At the MS-B86bl level, orthorhombic Ta₄CoNi [#66] (remark: doubtful: it includes the strain energy of another functional's geometry) shows an energy relative to the Cmme order of -3.846 meV/atom.
According to WC, rhombohedral TlBiS₂ [#160] has a hole mass (harmonic mean over directions) of 0.245 m_e.
According to PBEsol, rhombohedral Mg₃VNi₄ [#166] has a density of states within about 0.2 eV of the Fermi level of 0.798 states/eV per atom.
According to SevenNet-l3i5 (machine-learned potential), rhombohedral Ba₂HfBiO₆ [#148] (remark: without LO-TO splitting) has a top optical phonon of 694 cm-1.
According to rVV10, triclinic C₂₆H₂₆S₂ [#2] (at 1 GPa) (remark: doubtful: two programs disagree under rVV10) has a mean electron mass of 3.02 m_e.
At the HSE06 level, orthorhombic CaN₆ [#70] (-3.6% biaxial strain parallel to (100)) shows a lattice constant a of 6.098 Å, a lattice constant b of 10.70 Å, a lattice constant c of 11.04 Å, a density of 2.290 g/cm³, a mean distance to the nearest neighbour of 1.356 Å and a shortest distance from Ca to its first shell of neighbours of 2.487 Å. When CaN6 (Fddd) is measured, a = 5.954, b = 11.036, c = 11.331 Å (single crystal, single-crystal X-ray diffraction, on the paper's own axes). When unstrained CaN6 (Fddd) is measured, the density is 2.2 g/cm³.
At the r²SCAN level, orthorhombic ordered Sn₂.₅Si₁.₅Pb [#44] (biaxially strained by +1% in the (001) plane, cell otherwise fixed) shows a density of states within about 0.2 eV of the Fermi level of 0.152 states/eV per atom.
According to r2SCAN+D3(BJ), triclinic C₄H₆N₄O₃Se₂ [#2] (remark: doubtful) has a hole mass (harmonic mean over directions) of 5.854 m_e.
According to r²SCAN, orthorhombic ordered Cd₀.₇₅Hg₀.₂₅S [#38] (-0.75% biaxial strain parallel to (010)) has a volume of 27 Å³/atom.
According to PBEsol, MnOs6Ga6 [Immm] (on the lattice of MnFe6Ga6) has a theoretical band gap of 0.0 eV.
According to PET-OMAD-S (machine-learned potential), triclinic Au₂C₃S₃ [#2] has a lowest optical phonon at the zone centre (negative if imaginary) of 29.22 cm⁻¹.
According to PBEsol, cubic ZrRuCoGa [#216] has a bulk modulus of 202 GPa.
At the PET-OMat-S (machine-learned potential) level, cubic RuIr₃ [#221] shows a shear modulus (Hill average) of 217.9 GPa, a Young's modulus (Hill average) of 534.5 GPa, an elastic constant C11 of 546.7 GPa, an elastic constant C12 of 214.9 GPa, an elastic constant C44 of 261.5 GPa and a Poisson's ratio (Hill average) of 0.226.
According to rMS-RPBEl, TiTa2Mo [P4/mmm] has a density of states within about 0.2 eV of the Fermi level of 1.320 states/eV per atom, a mean Fermi velocity of 3.904 10⁵ m/s and an energy relative to the Immm structure of 15.13 meV/atom.
At the HSE06 level, La2Fe17 [R-3m] shows a density of states within about 0.4 eV of the Fermi level of 0.430 states/eV per atom, a spin polarisation near the Fermi level of -41.78 % and a largest spin moment on one atom of 3.018 μB.
According to r²SCAN, monoclinic InAuAs₂ [#12] (-0.8% biaxial strain parallel to (001)) has a longest distance from As to its first shell of neighbours of 2.527 Å and a strain normal to the (001) plane of 0.906 %.